Simulation summary

* Pt2Fe2V (C2/m): PBEsol (remark: doubtful) a-axis length 8.328 angstrom, b 3.729 angstrom, cell parameter along the c axis 5.935 angstrom, theoretical density 13.96 g/cc, average nearest-neighbor distance 2.611 angstrom, β angle of the conventional unit cell 134.5 degrees
* Ga2HfY2 (P4/mbm): r2SCAN a-axis length 7.341 angstrom, cell parameter along the c axis 4.321 angstrom, theoretical density 7.072 g/cc, average nearest-neighbor distance 2.818 angstrom, closest atom–atom distance 2.605 angstrom
* Sc8C3NS3 (R-3m), substitutional hafnium on the scandium site (Hf_{Sc}) (6-fold site), 1 in 16: r2SCAN a-axis length 6.797 angstrom, cell parameter along the c axis 17.55 angstrom, average distance from the dopant site to its 6 nearest neighbors 2.438 angstrom, atomic volume change ΔΩ/Ω0 -0.128 %
* FeB-type TiSi (Pnma): r2SCAN a-axis length 6.505 angstrom, b 3.632 angstrom, cell parameter along the c axis 4.990 angstrom, theoretical density 4.279 g/cc, average nearest-neighbor distance 2.476 angstrom, mean bond length at the Ti site for 7-fold coordination 2.618 angstrom [measured: a = 6.55, b = 3.64, c = 4.99 Å (published cell of synthetic TiSi, on the paper's own axes), density = 4.34 g/cm³ (orthorhombic, printed as specific gravity)]
* AlPtCoIr (P4mm), substitutional germanium on the aluminum site (Ge_{Al}), 12.5% Ge: r2SCAN a-axis length 2.810 angstrom, cell parameter along the c axis 6.901 angstrom, average distance from the dopant site to its 12 nearest neighbors 2.681 angstrom, atomic volume change ΔΩ/Ω0 0.555 %
* Ag2BeGeS4 (I-4), substitutional bismuth on the germanium site (Bi_{Ge}), 1 in 4: r2SCAN a-axis length 5.686 angstrom, cell parameter along the c axis 10.10 angstrom, average distance from the dopant site to its 4 nearest neighbors 2.597 angstrom, atomic volume change ΔΩ/Ω0 3.297 %
* ordered Hf0.5Zr0.375Ti0.125 (Pmn2_1): r2SCAN a-axis length 10.06 angstrom, b 6.375 angstrom, cell parameter along the c axis 5.528 angstrom, theoretical density 9.695 g/cc, average nearest-neighbor distance 3.092 angstrom, closest atom–atom distance 3.069 angstrom
* Cu6ZnO8 (Fm-3m), Mn substituting for Zn, 1 in 4: r2SCAN (remark: doubtful: the cells may be in different spin or electronic states, so their differences needn't come from the stated change) a-axis length 9.013 angstrom, atomic volume change ΔΩ/Ω0 0.370 %
* VNbO5 (Pnma), substitutional scandium on the niobium site (Sc_{Nb}), 1 in 4: r2SCAN a-axis length 12.02 angstrom, b 5.601 angstrom, cell parameter along the c axis 7.041 angstrom, average distance from the dopant site to its 6 nearest neighbors 2.083 angstrom, atomic volume change ΔΩ/Ω0 2.654 %
* Ir3AgLa2Ge4 (C222): r2SCAN a-axis length 6.191 angstrom, b 6.199 angstrom, cell parameter along the c axis 10.06 angstrom
* Y2MgN (P6_3/mmc): r2SCAN a-axis length 3.492 angstrom, cell parameter along the c axis 16.80 angstrom
* Rh4CrTi5 (P4/mmm): PBEsol a-axis length 2.982 angstrom, cell parameter along the c axis 15.97 angstrom, theoretical density 8.220 g/cc, average nearest-neighbor distance 2.618 angstrom, closest atom–atom distance 2.553 angstrom
* Ag3Al (C2/c), Au substituting for Ag (next to 8 Ag and 4 Al), 1 in 24: r2SCAN a-axis length 10.06 angstrom, b 5.642 angstrom, cell parameter along the c axis 5.095 angstrom, average distance from the dopant site to its 12 nearest neighbors 2.886 angstrom, atomic volume change ΔΩ/Ω0 -0.022 %
* AlInS3, substitutional selenium on the sulfur site (Se_{S}) (site 1 of 3) in a sheet, 1 in 24: r2SCAN a-axis length 3.773 angstrom, b 6.187 angstrom, thickness t measured between outermost atomic centres 7.140 angstrom, mean shortest interatomic distance from the doping site 2.352 angstrom, relative change in area per atom 0.479 %
* RuMn4Ti5 (P4/mmm): r2SCAN (remark: doubtful) a-axis length 3.031 angstrom, cell parameter along the c axis 15.14 angstrom, theoretical density 6.691 g/cc, average nearest-neighbor distance 2.614 angstrom, mean bond length at the Ru site for 8-fold coordination 2.640 angstrom
* FeIr3Zn2 (Cmmm): PBEsol a-axis length 4.215 angstrom, b 12.65 angstrom, cell parameter along the c axis 5.969 angstrom, theoretical density 15.93 g/cc, average nearest-neighbor distance 2.565 angstrom, closest atom–atom distance 2.552 angstrom